DFT-PBE run on orthorhombic GeSc2Te4 (F222) (remark: doubtful: the gap is so narrow that the bands may be crossed or inverted) finished: calculated band gap = 0.1 eV
PET-MAD-S 1.6 (machine-learned potential) run on monoclinic ordered Cd0.25Zn0.75S (Cm), under an applied pressure of 12 GPa finished: volume = 18 Å³/atom
DFT (LDA) run on hexagonal Zn2AsI (P-6m2), under an applied pressure of 2 GPa finished: density of states at the Fermi level = 0.211 states/eV per atom, mean Fermi velocity = 6.164 10⁵ m/s
DFT-PBEsol run on monoclinic NiSbSe4 (P2/m), (001) biaxial strain, ε = +2.25% finished: volume = 21 Å³/atom
rSCAN run on orthorhombic TiTa (Cmmm), (001)-plane biaxial strain: +3%, cell clamped out of plane finished: density of states within about 0.2 eV of the Fermi level = 1.840 states/eV per atom, mean Fermi velocity = 3.376 10⁵ m/s, energy relative to the unstrained cell = 33.03 meV/atom, mean in-plane stress, positive in tension = 9.414 GPa
DFT-PBE run on rhombohedral SrSnHfZrO6 (R3m), (0001) biaxial strain, ε = -1.5% (remark: doubtful) finished: mean electron mass = 0.86 m_e
SevenNet-0 (machine-learned potential) run on tetragonal InAgSi2O6 (I-42m) finished: volume = 9 Å³/atom
TPSS run on orthorhombic Cd3SSeTe (Imm2), in the Hg3SSeTe lattice finished: hole mass (harmonic mean over directions) = 0.202 m_e
DFT-PBEsol run on Cu3Au-type PtNi3 finished: volume = 12 Å³/atom
PET-OMat-S (machine-learned potential) run on hexagonal Fe3C2Ge (P6_3/mmc) finished: volume = 10 Å³/atom
GFN1-xTB (tight binding) run on ordered WSe1.5S0.5, 2D form, uniaxial strain of +1% parallel to the shortest primitive vector finished: mean electron mass = 0.44 m_e
SevenNet-l3i5+D3(BJ) (machine-learned potential) run on monoclinic ordered InAs0.75Sb0.25 (Cm) finished: energy of formation = -0.1 eV/atom
DFT-PBEsol run on rhombohedral InAlSn2O6 (R3), (0001) biaxial strain, ε = +1% finished: lattice constant a = 5.496 Å, lattice constant c = 14.27 Å, density = 6.341 g/cm³, mean distance to the nearest neighbour = 2.018 Å, shortest distance from Sn to its first shell of neighbours = 2.071 Å, longest distance from Sn to its first shell of neighbours = 2.265 Å
PBE+D3(BJ) run on rhombohedral magnesium iodide (R-3m) finished: bulk modulus = 18 GPa
PET-OMAD-S (machine-learned potential) run on NaAlMo2O8 (P-3m1), at 1.5 GPa finished: volume = 14 Å³/atom; vs experimental value: NaAlMo2O8 (C2/c) at ambient pressure: volume 14.07 Å³/atom (diffraction)
DFT (LDA) run on trigonal Ti3CN2 (P-3m1), (0001) biaxial strain, ε = +0.5% finished: density of states within about 0.2 eV of the Fermi level = 0.375 states/eV per atom, energy relative to the unstrained cell = 0.794 meV/atom, mean in-plane stress, positive in tension = 3.095 GPa